First-principles data

LuBi3O4Se2 (Cm) by HSE06+D3 -> computed direct band gap 2.05 eV, volumetric mass density 9.31 g/cm³, signed distance to the hull of all other phases (positive above) 15 meV/atom
monoclinic BiSrO₃ (P2₁/c) by r2SCAN -> formation energy from the elements -2.00 eV/atom
hexagonal SnZnEu (P6₃mc) by r2SCAN+rVV10 -> formation energy from the elements -0.65 eV/atom
rhombohedral Sc₄Ba₃O₉ (R3̄) by PBE -> formation energy from the elements -3.22 eV/atom
triclinic LiFePO₅H (P1̄) by spin-polarised G0W0@r2SCAN -> lowest empty d level relative to the conduction band minimum (G0W0 on top of r²SCAN) 0.00 eV
triclinic Mn₅P₃N₈ (P1) by r2SCAN -> largest local moment 3.87 μB, magnetic polarization J 0.00 T
monoclinic FeTlSe₂ (C2/m) by r2SCAN linear response, mean field -> molecular-field Néel point from a linear-response calculation 1921 K
triclinic MgNiO₆H₆ (P1) by r2SCAN+U+rVV10 -> computed bandgap 2.25 eV
monoclinic TlLiF₂ (C2/c) by PBE -> formation energy from the elements -2.30 eV/atom
t-HfO₂, gap: HSE06, wavelength: 589, thickness: 500 by an independent-particle absorption spectrum (r2SCAN, shifted to HSE06's gap) -> computed absorption onset relative to the band gap 0.09 eV, polarization-dependent absorption edge shift 0.40 eV, absorption coefficient at 589 nm 0.00 per μm, maximum theoretical power conversion efficiency (PCE) of a solar absorber layer 500 nm thick 0.0 %, 589 nm refractive index 2.14, refractive-index anisotropy at 589 nm 0.094 [measured: HfO2 (phase not stated): refractive index 1.95 (infrared)]
tetragonal Mn₃SbO₈ (P4̄2₁m) by r2SCAN+U -> computed bandgap 0.00 eV
cubic Co₇Mg (Im3̄m), double counting: fixed, kelvin: 600 by PBEsol+DMFT at 600 K with a fixed double counting, paramagnetic -> DMFT spectral gap in the paramagnetic state 0.0 eV, effective mass enhancement from dynamical mean-field theory 3.4, Sommerfeld constant per formula unit calculated within DMFT 268.3 mJ/(mol K²), largest dynamically screened local magnetic moment along a single axis in the paramagnetic phase (DMFT) 1.2 μB, largest equal-time local moment ⟨m_z²⟩^(1/2) from dynamical mean-field theory (DMFT) 1.72 μB
rhombohedral FeIn₂O₅H (R3m) by r2SCAN+rVV10 -> largest local moment 3.67 μB, magnetic polarization J 0.00 T, FM stabilisation energy against the most favourable competing order -286 meV per magnetic atom
stannite ZnCu₂SiS₄ by HSE06 -> mean atomic volume 18.3 Å³/atom [measured: ZnCu2SiS4 (Pmn21): volume 18.26 Å³/atom (296 K, diffraction)]
cubic ordered Mg₀.₇₅Cd₀.₂₅S (P4̄3m) by r2SCAN -> mean atomic volume 23.3 Å³/atom
monoclinic VFeCoO₅ (C2/c), element: Co by PBEsol+U+V (U and V by linear response) -> largest magnetic moment on any atom calculated with PBEsol+U+V 3.89 μB